Computed values

In experiments on unstrained HfS2 (1T, P-3m1), the highest zone-centre phonon is 340.2 cm⁻¹ (300 K, Raman scattering). With PBE+D3(BJ), we obtain for HfS2 (space group P-3m1) (on the lattice of HfSe2) (remark: without LO-TO splitting) a highest zone-center phonon frequency of 309 cm-1.
Experimentally, La2CoO4 (Cmce) has an ordered moment of 2.9 μB (for Co). Calculations on tetragonal La2CoO4 (space group I4/mmm) (spins alternating (110) planes) with PBE (remark: doubtful) yield a largest spin moment on one atom of 0.899 μB and an energy relative to the ferromagnetic start of 131.2 meV per Co atom.
With PET-OMat-S (machine-learned potential), we obtain for CdZnO2 (space group R3m) (+2% biaxial strain in the (0001) plane) a volume of 14.9 Å³/atom.
Calculations on B2 CoFe (space group Pm-3m) with PBEsol (remark: without LO-TO splitting) yield a highest zone-center phonon frequency of 258 cm-1.
With PBEsol, we obtain for H2InFeO4 (space group Pm) a largest spin moment on one atom of 3.747 μB.
With PBE, we obtain for Ti4O5 (space group I4/m) a formation energy of -2.68 eV/atom.
With PET-OMAD-S (machine-learned potential), we obtain for ZrTa2C3 (space group P-3m1) (+2.4% uniaxial strain along [0001]) a volume of 11.5 Å³/atom.
Calculations on a sheet of PbFI (-1.5% biaxial strain in its plane) with SevenNet-l3i5 (machine-learned potential) (remark: without LO-TO splitting) yield a highest zone-center phonon frequency of 258 cm-1.
With PBEsol, we obtain for Sr2HfTiO6 (space group P4/mmm) (at 12 GPa) a lattice constant a of 5.531 Å, a lattice constant c of 3.940 Å, a density of 6.855 g/cm³ and a mean distance to the nearest neighbour of 2.095 Å.
Calculations on TiSi (space group Cmmm) with PET-OMAD-S (machine-learned potential) yield a volume of 14.1 Å³/atom.
Calculations on ScBi2FeO6 (space group R3) (+2% biaxial strain in the (0001) plane) with PBE (remark: doubtful) yield a mean electron effective mass of 3.55 m_e.
Calculations on Ga5AlSb6 (space group P31m) with PET-OMat-S (machine-learned potential) (remark: without LO-TO splitting) yield a highest zone-center phonon frequency of 290 cm-1.
Calculations on V2MoO6 (space group P42/mnm) with PBEsol yield a formation energy of -2.30 eV/atom.
With LDA, we obtain for LaYSc2O6 (space group Cm) (-1% biaxial strain in the (001) plane) a mean electron effective mass of 1.30 m_e.
With PBEsol, we obtain for infinite-layer SrFeO2 (space group P4/mmm) (remark: doubtful: it includes the strain energy of another functional's geometry) a formation energy of -2.02 eV/atom.
With PBE, we obtain for TaNbN2 (space group Pmc21) a volume of 13.0 Å³/atom.